Calculated properties

SnF2 (tin fluoride) (P41212) | DFT-LDA (remark: without LO-TO splitting) | ω_max(Γ) 401 cm^-1
AsBrCaSr (P4/mmm) | GGA-PBE (remark: without LO-TO splitting) | ω_max(Γ) 168 cm^-1
Ge3Si (P3m1), [1-100], [0001] shear strain component = +1.8% | Tersoff (force field) (remark: without LO-TO splitting) | ω_max(Γ) 431 cm^-1
La-Sc compound LaSc (P4/mmm), +2% (001) biaxial strain | r²SCAN (remark: doubtful: it relaxed to a cell whose proportions differ from the given one's by over 8%; without LO-TO splitting) | ω_max(Γ) 164 cm^-1
CuPTe2 (P-4m2) | SevenNet-0 (machine-learned potential) (remark: without LO-TO splitting) | ω_max(Γ) 251 cm^-1
B1 ClLi | GGA-PBE (remark: doubtful; without LO-TO splitting) | ω_max(Γ) 172 cm^-1 [experiment: ClLi (Fm-3m): highest zone-centre phonon 201 cm⁻¹ (film, far-infrared transmission)]
PtNiSi (F-43m) | GGA-PBEsol (remark: without LO-TO splitting) | ω_max(Γ) 280 cm^-1
Ga2In2SSe3 (P3m1), +2% (0001) biaxial strain | PBE+D3(BJ) (remark: without LO-TO splitting) | ω_max(Γ) 275 cm^-1
C3NSc4 (Pm-3m) | MACE-MPA-0 (machine-learned potential) (remark: without LO-TO splitting) | ω_max(Γ) 503 cm^-1
GeSe, freestanding sheet, in-plane ε_xx = ε_yy = +1% | GGA-PBEsol (remark: without LO-TO splitting) | ω_max(Γ) 241 cm^-1
rock-salt CaS (Fm-3m) | GGA-PBE (remark: without LO-TO splitting) | ω_max(Γ) 215 cm^-1 [experiment: highest zone-centre phonon 229 cm⁻¹ (single crystal, infrared reflection)]
Ir-Ru compound IrRu3 (Pm-3m) | PBE+D3(BJ) (remark: without LO-TO splitting) | ω_max(Γ) 165 cm^-1
Ga2SSe (P-6m2) | PBE+D3(BJ) (remark: without LO-TO splitting) | ω_max(Γ) 341 cm^-1 [experiment: GaSe0.5S0.5 (alloy, layered hexagonal, P63/mmc): highest zone-centre phonon 340 cm⁻¹ (Raman spectroscopy)]
S2Se2TiZr (P3m1) | PBE+D3(BJ) (remark: without LO-TO splitting) | ω_max(Γ) 344 cm^-1
BaSrO2 (barium strontium oxide) (R-3m), [0001], [11-20] shear strain component = +0.75% | PET-MAD-S 1.6 (machine-learned potential) (remark: without LO-TO splitting) | ω_max(Γ) 417 cm^-1
RbCdSb (rubidium cadmium antimonide) (P4/nmm), -1.2% (001) biaxial strain | DFT-LDA (remark: without LO-TO splitting) | ω_max(Γ) 154 cm^-1
AlAsGaSb (P3m1) | optB88-vdW (remark: without LO-TO splitting) | ω_max(Γ) 341 cm^-1
VTaC2 (vanadium tantalum carbide) (P-6m2) | GGA-PBEsol (remark: without LO-TO splitting) | ω_max(Γ) 686 cm^-1
wurtzite AlAs (P63mc), +1.5% (0001) biaxial strain | GGA-PBEsol (remark: without LO-TO splitting) | ω_max(Γ) 350 cm^-1 [experiment: unstrained AlAs (zinc blende, F-43m): highest zone-centre phonon 363 cm⁻¹ (Raman)]
Yb-Mg-Bi compound YbMg2Bi2 (P-3m1), +1.2% (0001) biaxial strain | SevenNet-0 (machine-learned potential) (remark: without LO-TO splitting) | ω_max(Γ) 178 cm^-1
LuF3 (lutetium fluoride) (P-3m1) | SevenNet-0 (machine-learned potential) (remark: without LO-TO splitting) | ω_max(Γ) 446 cm^-1 [experiment: LuF3 (Pnma): highest zone-centre phonon 528 cm⁻¹ (295 K, polarized Raman)]
LaAlPAs (P3m1) | GGA-PBEsol (remark: without LO-TO splitting) | ω_max(Γ) 330 cm^-1
MoSe2 (molybdenum selenide), freestanding sheet, -1.2% in-plane uniaxial strain perpendicular to the shortest lattice vector | Stillinger-Weber (force field) (remark: without LO-TO splitting) | ω_max(Γ) 403 cm^-1
Ga5InSb6 (gallium indium antimonide) (P3m1) | PET-MAD-S 1.6 (machine-learned potential) (remark: without LO-TO splitting) | ω_max(Γ) 221 cm^-1